Computed values

At the DFT (PBEsol) level, TlLiHgTe2 in I-4m2, No. 119 shows a mean atomic volume of 28 A^3/atom. According to MEAM (force field), TiCo in Pm-3m has a mean atomic volume of 12 A^3/atom. Experiment gives WP (Pnma) a volume of 14.39 Å³/atom (diffraction). According to rMS-RPBEl, WP in I41md, No. 109 has a mean atomic volume of 14 A^3/atom. Experiment gives unstrained KTcO4 (I41/a) a volume of 16.99 Å³/atom (diffraction). According to DFT (PBEsol), scheelite-type KTcO4 (-0.8% biaxial strain in the (001) plane) has a mean atomic volume of 17 A^3/atom. At the PET-MAD-S 1.6 (machine-learned potential) level, VMoSiC3 in P3m1, No. 156 shows a mean atomic volume of 12 A^3/atom. At the DFT (PBEsol) level, Hg2STe in R3m shows a mean atomic volume of 30 A^3/atom. At the GFN1-xTB (tight binding) level, ordered In0.4Ga0.6P0.8As0.2 in Cm, No. 8 (+2% uniaxial strain along [100]) shows a mean atomic volume of 24 A^3/atom. At the MACE-MPA-0 (machine-learned potential) level, CsInS2 in R-3m, No. 166 shows a mean atomic volume of 28 A^3/atom. According to DFT (PBEsol), LiCa2AgCl6 in R3 (at 1.5 GPa) has a mean atomic volume of 23 A^3/atom. At the r2SCAN meta-GGA level, Ti2MnRh2AuGa2 in P-4m2, No. 115 shows a mean atomic volume of 14 A^3/atom. According to optB88-vdW, C11b Cr2Al (at 6 GPa) has a mean atomic volume of 12 A^3/atom. According to PET-OMAD-S (machine-learned potential), Ti4VIn3 in I4/mmm, No. 139 (+3% uniaxial strain along [100]) has a mean atomic volume of 18 A^3/atom.